TiRu<sub>2</sub>CN<sub>2</sub> [Cm]
functional: GGA-PBEsol
ΔE<sub>f</sub>: -0.21 eV/atom

delta1-molybdenum mononitride
functional: HSE
average volume per atom: 9.8 Å³/atom
experiment: MoN (P63mc): volume = 10.01 Å³/atom (diffraction)

intermetallic Sc<sub>3</sub>Zn<sub>2</sub>Ga [P-3m1], +1.6% biaxial strain in the (0001) plane
functional: r²SCAN
softest optical mode frequency at q = 0 (negative if unstable): 101.3 cm⁻¹

intermetallic Ta<sub>5</sub>Mo<sub>2</sub> [I4/mmm]
functional: EAM (force field)
elastic stiffness constant C<sub>44</sub>: 92.15 GPa
Voigt-Reuss-Hill Poisson ratio ν<sub>VRH</sub>: 0.334
longitudinal sound speed in the polycrystalline material: 4.513 km/s
v<sub>t</sub> (polycrystal): 2.251 km/s
θ<sub>D</sub> from elastic constants: 291.0 K

Co<sub>4</sub>Ge (cobalt germanide) [I4/m]
functional: PBEsol+DMFT
maximum dynamically screened moment of a d shell in the paramagnetic state: 0.591 μB
largest instantaneous d-shell magnetic moment: 1.537 μB
quasiparticle mass enhancement: 1.995

SnZrCl<sub>6</sub> (tin zirconium chloride) [R-3]
functional: HSEsol
average volume per atom: 27.4 Å³/atom

Mg2OS [Pmmn], at 6 GPa
functional: GGA-PBEsol
softest optical mode frequency at q = 0 (negative if unstable): 124.8 cm⁻¹
isotropic average of the lattice thermal conductivity tensor at 300 K: 12.88 W/(m K)
Tr(κ<sub>L</sub>)/3 at 300 K with zero isotopic mass variance: 13.42 W/(m K)

InGa2N3 [Imm2], +1% biaxial strain in the (100) plane
functional: GGA-PBEsol
unit cell dimension a: 3.257 Å
unit cell dimension b: 9.978 Å
cell length c: 4.715 Å
volumetric mass density: 6.420 g/cm^3
nearest-neighbor distance averaged over all atoms: 1.989 Å
distance from indium to the closest atom in its first coordination shell: 2.134 Å

NaKSeO<sub>4</sub> [I-4]
functional: DD-r²SCANH
calculated band gap: 9.19 eV

Mn<sub>2</sub>GeSe<sub>4</sub> [I-42m]
functional: r²SCAN
remark: doubtful: it relaxed to a cell whose proportions differ from the given one's by over 8%
electron effective mass: 0.89 m_e

Fe<sub>3</sub>Ge (iron germanide) [Pm-3m], +1.6% biaxial strain in the (001) plane
functional: mBEEF
magnetic moment per atom: 1.90 Bohr magnetons per atom
experiment: unstrained Fe3Ge (cubic, Pm-3m): saturation moment per atom = 1.65 μB

intermetallic LiPd<sub>2</sub>Cu<sub>9</sub> [P-3m1]
functional: LDA (VWN)
DOS within ~0.4 eV of E<sub>F</sub>: 0.320 states/eV per atom